DFT results

C2 P1 Ta1, two-dimensional crystal by optB88-vdW (remark: doubtful) => electron work function 5.84 eV
ordered Ga0.6Al0.4As in Imm2, No. 44, (100) face, 8.1 Å thick layer by PET-OMAD-S+D3(BJ) (machine-learned potential) => E_surf 0.97 J/m²
Al6 As3 N1 P2 in P31m, No. 157 by GFN1-xTB (tight binding) => transverse sound velocity vt of the polycrystalline aggregate 3.111 km/s, Debye characteristic temperature from elastic data 383.9 K
ordered RhGe0.5Si0.5 in Pmn21, No. 31, (100) face, 8.0 Å thick layer by GGA-PBE => E_surf 1.50 J/m²
cadmium metastannate (CdSnO3) in C2/m, No. 12 by GGA-PBEsol => b 3.244 Å, length of lattice vector c 7.371 Å, theoretical density 6.808 g/cm3, avg. NN distance rNN 2.052 Å, lattice angle β of the conventional cell 106.6 degrees, mean Sn–neighbor distance (6 nearest neighbors) 2.102 Å [measured: CdSnO3 (perovskite type, Pnma): density = 7.615 g/cm³ (X-ray cell volume)]
Ga2 N1 P1 in P3m1, No. 156, substitutional Ge impurity at the P site (Ge(P)), 1 in every 9 substituted by DFT-LDA => electronic DOS in a window of about ±0.4 eV centered on the Fermi energy 0.115 states/eV per atom
Te8 W1 Zr1 in P422, No. 89, (100) face, 19.8 Å thick layer by GGA-PBE => electronic DOS in a window of about ±0.2 eV centered on the Fermi energy 0.550 states/eV per atom
cadmium indium selenide (CdIn2Se4) in I-42m, No. 121 by HSE06@PBE => calculated lowest direct bandgap 1.490 eV [measured: CdIn2Se4 (α, P-42m): smallest direct gap = 1.65 eV (thermoreflectance)]
In2S3 in R-3c, (10-11) surface, 11.0 Å film by WC (remark: doubtful: it includes the strain energy of another functional's geometry) => E_surf 0.46 J/m²
tantalum tetratelluride (TaTe4) in P4/mcc, No. 124 by CHGNet 0.3.0 (machine-learned potential) (remark: doubtful: it relaxed to a cell whose proportions differ from the given one's by over 8%) => cell volume per atom 29.9 Å³ per atom [measured: TaTe4 (P4cc): volume = 28.89 Å³/atom (diffraction)]
zinc-blende GaP in F-43m, neutral P-on-Ga antisite, 32-atom cell by r2SCAN+D3(BJ) => calculated largest spacing between adjacent energy levels near the Fermi level 0.766 eV, calculated gap between the highest occupied and lowest unoccupied levels 0.390 eV [measured: GaP (F-43m): band gap = 2.24 eV (p-type)]
L12 TaCo3 in Pm-3m, No. 221 by WC (remark: doubtful: it includes the strain energy of another functional's geometry) => ΔHf -0.27 eV atom⁻¹
Y2ScAlO6 in R-3, (11-20) surface, 8.2 Å film by GGA-PBEsol => EA 2.38 eV
Cd1 Mn1 Te2 in R3m, No. 160 by SevenNet-l3i5 (machine-learned potential) (remark: not the ground state) => cell volume per atom 34.1 Å³ per atom
NiAs-type chromium monotelluride in P63/mmc, No. 194, (10-10) face, 10.5 Å thick layer by MACE-MPA-0 (machine-learned potential) => E_surf 0.47 J/m²
As2 Ga2 In1 Sb1 in P3m1, No. 156 by PBEsol+D3(BJ) (remark: doubtful) => electronic DOS in a window of about ±0.4 eV centered on the Fermi energy 0.040 states/eV per atom
NaAlO2 in Pna21, (010) surface, 7.1 Å film by GGA-PBEsol => ionization potential 5.73 eV
Nb3S4 in P63/m, neutral S vacancy (6-fold site), 28-atom cell, S-rich by MACE-MPA-0 (machine-learned potential) => E_form 3.12 eV
Li1 N6 Na1 Si4 in Cm, No. 8 by PET-OMat-S (machine-learned potential) => ΔHf -1.13 eV atom⁻¹
Hf2MnCo in P4/mmm, (110) surface, 8.8 Å film by GGA-PBEsol (remark: doubtful) => E_surf 2.46 J/m²
B2 TaW, neutral Ta on the W site (Ta(W)), 32-atom supercell by GGA-PBE => electronic DOS in a window of about ±0.4 eV centered on the Fermi energy 0.762 states/eV per atom
In1 N2 Y1 in P4/nmm, No. 129, (100) face, 8.6 Å thick layer by GGA-PBE => calculated band gap 0.00 eV
Nb2CAs MAX phase, substitutional N impurity at the C site (N(C)), 1 in every 8 substituted by GGA-PBEsol => cell length a 3.295 Å, length of lattice vector c 11.91 Å, ⟨dNN⟩ (dopant site, 6-fold coordination) 2.203 Å, volume change per atom -0.227 %
Ge2 N4 Sn1 in Pm, No. 6 by GGA-PBEsol => cell volume per atom 13.6 Å³ per atom
ordered Sc0.5Al0.5N in P4/mmm, No. 123, (110) face, 4.3 Å thick layer by GGA-PBEsol => EA 2.47 eV
Al1 As1 Pd1 Ti1 in Pmn21, No. 31, (100) face, 9.0 Å thick layer by GGA-PBE => E_surf 1.25 J/m²
La1 Y1 in P3m1, No. 156 by SevenNet-0 (machine-learned potential) => G_VRH 4.67 GPa, modulus of elasticity (Hill average) 13.33 GPa, C11 36.81 GPa, C12 27.32 GPa, C13 26.93 GPa, C33 34.33 GPa
dinickel boride (Ni2B) in I4/mcm, No. 140, (100) face, 5.0 Å thick layer by GGA-PBEsol => electronic DOS in a window of about ±0.2 eV centered on the Fermi energy 0.636 states/eV per atom
Janus SnSSe in P3m1, sheet, 2 layers by r2SCAN+D3(BJ) (remark: doubtful) => ionization potential 6.17 eV
ordered CaI1.5Br0.5 in C2/m, No. 12 by PET-OMat-S (machine-learned potential) => G_VRH 8.20 GPa, modulus of elasticity (Hill average) 20.71 GPa, highest Gamma-point phonon wavenumber of the calculated cell 193.9 1/cm, mixing energy relative to CaBr2 and CaI2 in the Pnnm structure 6.952 meV/atom, Poisson's ratio νH in the Hill approximation 0.263, speed of sound (longitudinal, polycrystalline) 2.634 km/s
Fe4Ni3 in C2/m by MACE-MPA-0 (machine-learned potential) => cell volume per atom 11.6 Å³ per atom
Pb2 Se2 Sn1 Te1 in C2/m, No. 12, substitutional Na impurity at the Sn site (Na(Sn)), 1 in every 5 substituted by r2SCAN meta-GGA => calculated largest spacing between adjacent energy levels near the Fermi level 0.312 eV, calculated gap between the highest occupied and lowest unoccupied levels 0.000 eV